r²SCAN+rVV10 run on titanium cadmium aluminum antimonide TiCdAl38Sb40 (space group R3m, rhombohedral) (remark: the magnetic order is undecided) finished: largest atomic moment = 0.72 μB, magnetisation = 0.00 T, size of the spin polarisation at Fermi level = 44 %, lead of parallel spins over the best other order = 1 meV per magnetic atom
r2SCAN run on MnAuSn intermetallic (space group F-43m, cubic) finished: largest atomic moment = 4.25 μB, magnetisation = 0.77 T, size of the spin polarisation at Fermi level = 25 %, lead of parallel spins over the best other order = 114 meV per magnetic atom [observed: ordered moment 3.8 μB (for Mn), saturation moment per atom 1.267 μB (saturation magnetisation)]
r2SCAN run on CoNi3Be5 intermetallic (space group Cmmm, orthorhombic) finished: largest atomic moment = 0.06 μB, magnetisation = 0.01 T, size of the spin polarisation at Fermi level = 7 %
r²SCAN+U run on Ni5O4(SO4) (space group R-3m) finished: largest atomic moment = 1.66 μB, magnetisation = 0.00 T, lead of parallel spins over the best other order = -83.9 meV per magnetic atom
r2SCAN run on MnAl6 intermetallic (space group Cmcm, orthorhombic) finished: largest atomic moment = 1.63 μB, magnetisation = 0.00 T, size of the spin polarisation at Fermi level = 0.00 %
r²SCAN+rVV10 run on GeMo2O6 (space group P42/mnm, tetragonal) finished: largest atomic moment = 0.47 μB, magnetisation = 0.00 T, size of the spin polarisation at Fermi level = 0.00 %, lead of parallel spins over the best other order = -24 meV per magnetic atom
r2SCAN run on lithium gallium nitride Li5GaN4 (space group I-4m2, tetragonal) finished: largest atomic moment = 0.38 μB, magnetisation = 0.00 T, lead of parallel spins over the best other order = -23 meV per magnetic atom
r²SCAN+U run on Ba3NiO4 (space group R-3) finished: largest atomic moment = 1.47 μB, magnetisation = 0.00 T, lead of parallel spins over the best other order = -1 meV per magnetic atom